r2SCAN run on CuPt-ordered In₂PAs (112̄0) surface in R3m, rhombohedral, 8.5 Å film finished: ionization potential = 5.3 eV
PET-OMat-S (machine-learned potential) run on Ag1 Cd3 Zn4 in Im3̄m, cubic finished: energy of mixing from AgZn and CdZn in the Pm-3m structure = 19.72 meV/atom
PBE run on In2 P1 Sb1 (112̄0) surface in P3m1, trigonal, 6.7 Å film finished: electron affinity = 4.3 eV
LDA run on Be1 S2 Sn1 in Cm, monoclinic, ultrathin sheet, 1 layer (remark: doubtful) finished: electron affinity = 4.6 eV
PBE run on In1 N5 Sc2 Y2 in C2/m, monoclinic, neutral missing N atom (V_N) (next to 1 In, 3 Sc and 2 Y), 30-atom cell finished: mean outward shift of the defect site's first shell of neighbours = 0.060 Å, largest shift of a host atom = 0.229 Å
PBEsol run on C2 Nb1 Ta1 (112̄0) surface in R3̄m, rhombohedral, 9.4 Å film finished: mean distance to the nearest neighbour = 2.154 Å, distance between the film's outermost nuclei = 7.877 Å, shortest distance between two atoms = 2.071 Å
WC run on InGa3Al2As5N in Cm finished: formation energy = -0.3 eV/atom
HSE06 run on NiAs-type CrTe in P63/mmc, (11-20) surface, 4.0 Å film finished: largest spin moment on one atom = 3.889 μB
PBEsol run on Si1 Zr2 (101) surface in I4/mcm, tetragonal, 8.2 Å film finished: work function = 3.4 eV
r2SCAN run on Al1 Rh1 Th1 in P31m, trigonal, neutral missing Th atom (V_Th), 27-atom cell finished: density of states within about 0.4 eV of the Fermi level = 0.675 states/eV per atom
PET-OMat-S+D3(BJ) (machine-learned potential) run on In2 Se1 Te1 in P6₃mc, hexagonal, Si substituting for In (Si_In) (next to 1 In and 3 Se), 1 in 16 finished: substitution energy = 1.3 eV
PW91 run on Si6 Ta2 W1 (001) surface in C222, orthorhombic, 19.6 Å film finished: density of states within about 0.2 eV of the Fermi level = 0.491 states/eV per atom
PBEsol run on Ni3 O8 Si1 Ti1 Zn1 in R3m, rhombohedral finished: magnetic moment = 0.4 μB/atom
r2SCAN+rVV10 run on C1 O2 Si2 in I4̄m2, tetragonal, ultrathin sheet, 1 layer finished: electron affinity = 4.2 eV
PBE run on Ge1 Os1 V6 in Pm3̄, cubic, Ga substituting for Ge (Ga_Ge), 1 in 4 finished: substitution energy = 0.4 eV
HSE06@PBE run on t-ZrO₂ (100) surface, 9.0 Å film finished: calculated smallest direct gap = 4.967 eV [lab value: ZrO2 (tetragonal, P42/nmc): smallest direct gap 5.87 eV (film, nanostructure, 5 nm layers in Al2O3 nanolaminate, Al2O3 absorption subtracted, optical transmission and reflection)]
HSE03 run on C2 Ga1 Nb1 in P6₃mc, hexagonal finished: calculated widest gap near the Fermi level = 0.585 eV, calculated gap between filled and empty levels = 0.585 eV
revPBE run on layered Li2MnO3 in C2/m, Cd substituting for Li (site 2 of 3), 1 in 12 (remark: doubtful) finished: net spin moment of the cell = 0.000 μB, largest spin moment on one atom = 2.625 μB
rev-vdW-DF2 run on rhombohedral graphite (C), ultrathin sheet, 1 layer finished: cleavage energy = 0.4 J/m2
PBEsol run on Ni1 Pd1 Si2 in Pmc2₁, orthorhombic, Li substituting for Pd (Li_Pd), 25% Li finished: density of states within about 0.4 eV of the Fermi level = 0.283 states/eV per atom
LDA run on MgZnF4 in Cmmm, (100) surface, 9.7 Å film finished: electron affinity = 4.7 eV
r2SCAN run on ScZrGa2Ge2 in Amm2, neutral Sc vacancy, 36-atom cell, from the pure elements finished: formation energy = 2.8 eV
HSE06@PBE run on WMoS4 in Pmmn finished: calculated smallest direct gap = 1.925 eV [lab value: WMoS4 (alloy, P63/mmc): smallest direct gap 1.92 eV (80 K, reflectance)]
LDA run on ZrTa3C4 in Pm-3m, Si substituting for C (next to 4 Ta and 2 Zr), 1 in 16 finished: density of states within about 0.4 eV of the Fermi level = 0.321 states/eV per atom
MACE-MPA-0 (machine-learned potential) run on Al2 Si1 in P3̄m1, trigonal finished: volume = 16 Å³/atom
PBE run on Ge1 N6 Si2 Zn3 in P31m, trigonal finished: lattice constant a = 5.403 Å, lattice constant c = 5.296 Å, density = 5.072 g/cm³, mean distance to the nearest neighbour = 1.812 Å, shortest distance between two atoms = 1.664 Å
PBEsol run on Al3 In3 Zr2 in P4̄m2, tetragonal, neutral antisite Al on the In sublattice (Al_In) (next to 4 Al, 4 In and 4 Zr), 32-atom cell, from the pure elements (remark: doubtful: it includes the strain energy of another functional's geometry) finished: formation energy = -0.2 eV
r2SCAN run on Li1 Na1 Nb1 O6 Ta1 in R3, rhombohedral finished: shear modulus (Hill average) = 68.40 GPa, Young's modulus (Hill average) = 172.4 GPa, elastic constant C11 = 215.8 GPa, elastic constant C12 = 59.60 GPa, elastic constant C13 = 73.84 GPa, elastic constant C33 = 233.5 GPa
MACE-MPA-0 (machine-learned potential) run on B6 Y1 in Pm3̄m, cubic, neutral missing B atom (V_B), 28-atom cell, Y-rich finished: formation energy = 1.9 eV
r2SCAN run on Ag2 In1 Sn1 (010) surface in P2₁/m, monoclinic, 7.4 Å film finished: work function = 4.3 eV
PBE run on Zn6SSe3Te2 in P3m1, neutral Zn vacancy (site 5 of 6), 36-atom cell, from the pure elements finished: formation energy = 2.9 eV
LDA run on α-GeSe in Pnma, sheet, 4 layers finished: calculated smallest direct gap = 0.868 eV [lab value: GeSe (Pnma): smallest direct gap 1.52 eV (nanostructure, 4 layers, diffuse reflectance)]